Formula, Symmetry, Case, Functional, Remark, Result, measured
ordered Hf0.5Zr0.5N, R-3m, -, vdW-DF2, doubtful: it includes the strain energy of another functional's geometry, energy relative to the P-6m2 structure -54.93 meV/atom, -
Fe3Cu4, R3, +1.5% biaxial strain in the (10-10) plane, r2SCAN, -, density of states within about 0.2 eV of the Fermi level 0.673 states/eV per atom; spin polarisation near the Fermi level -58.15 %; largest spin moment on one atom 2.867 μB, -
Co1 In3 Ni2, P-3m1, -, LDA, doubtful: it includes the strain energy of another functional's geometry, formation energy -0.01 eV per atom, -
Se3 Te2, Cc, +3.6% biaxial strain in the (001) plane, DD-r2SCANH, -, calculated smallest direct gap 1.795 eV, "Te0.4Se0.6 (alloy, P3121): band gap = 1.25 eV (film, transmittance and reflectance)"
O3 Ru1 Sr1, Pnma, +1.12% shear strain between [010] and [100], PBEsol, -, mean distance to the nearest neighbour 2.073 Å; shortest distance from Ru to its first shell of neighbours 1.977 Å; longest distance from Ru to its first shell of neighbours 1.984 Å, -
Au1 Cl3, P21/c, +2.25% biaxial strain in the (001) plane, GW (G₀W₀@r2SCAN), -, calculated smallest direct gap 3.340 eV; median energy of the optical transitions 8.050 eV, -
Ni1 Pt1 Rh1, P3m1, -, AM05, -, density of states within about 0.2 eV of the Fermi level 1.642 states/eV per atom; spin polarisation near the Fermi level -28.32 %; largest spin moment on one atom 0.884 μB, -
Hf3 S8 V1, R-3m, -, r2SCAN+SOC, -, "density of states within about 0.4 eV of the Fermi level 0.269 states/eV per atom; largest spin moment on one atom 1.190 μB; largest orbital moment on one atom, in size 0.041 μB", -
Ag3 Cu1 Hg2 S8 Si2, P1, at 1.5 GPa, GW (G₀W₀@r2SCAN), -, calculated smallest direct gap 1.385 eV, -
rhombohedral graphite (C), R-3m, -0.5% uniaxial strain along [11-20], LDA, -, volume 8.3 Å³ per atom, unstrained C (R-3m): volume = 8.74 Å³/atom (diffraction)
Cd1 Se2 Sn2 Te1, Fmmm, -, PET-OMat-S (machine-learned potential), -, elastic Debye temperature 180.1 K, -
Al3 Ga1 Mn1, Imma, +0.75% biaxial strain in the (001) plane, optPBE-vdW, -, magnetic moment 0.11 μB per atom, -
Al1 Sb1 Se1 Zn1, R3m, -, WC, -, lowest optical phonon at the zone centre (negative if imaginary) 45.18 cm⁻¹, -
Al1 Au1 Zn2, P4/mmm, -, MACE-MPA-0 (machine-learned potential), -, bulk modulus 79 GPa, -
HfZr2N, Cmc21, -1.5% biaxial strain in the (010) plane, PET-OMat-S (machine-learned potential), -, "energy relative to the unstrained cell 5.404 meV/atom; mean in-plane stress, positive in tension -3.300 GPa", -
ordered Sn0.5Si0.5As, I-42d, -, HSE06, doubtful: it includes the strain energy of another functional's geometry, formation energy 0.11 eV per atom, -
B1 Ni4 Pb1, P4/mmm, -, optB88-vdW, -, lowest optical phonon at the zone centre (negative if imaginary) 79.61 cm⁻¹, -
LiH4PCO3, P21/c, -, r2SCAN+D3(BJ), -, calculated band gap 6.49 eV, -
Zr3Pd5, P4/mmm, -, PET-OMAD-S (machine-learned potential), -, elastic constant C44 47.14 GPa; Poisson's ratio (Hill average) 0.376; longitudinal speed of sound in a polycrystal 4.554 km/s; transverse speed of sound in a polycrystal 2.031 km/s; elastic Debye temperature 264.7 K, -
AuPb, P63/mmc, -, HISS+SOC, -, elastic constant C13 54.02 GPa; elastic constant C33 137.2 GPa; elastic constant C44 22.40 GPa; Poisson's ratio (Hill average) 0.386; longitudinal speed of sound in a polycrystal 2.643 km/s; transverse speed of sound in a polycrystal 1.138 km/s, -
C12H14N4O6Zn, P-1, -, LDA, -, electron effective mass 1.80 electron masses, -
Pb1 Te2, I4/mcm, -, PBEsol, -, bulk modulus 45 GPa, -
Br, Cmce, -, rVV10, -, bulk modulus 18 GPa, bulk modulus = 14.3 GPa (solid)
Pb2MnZnO2SeS, P3m1, -, HSE06, -, formation energy -1.03 eV per atom, -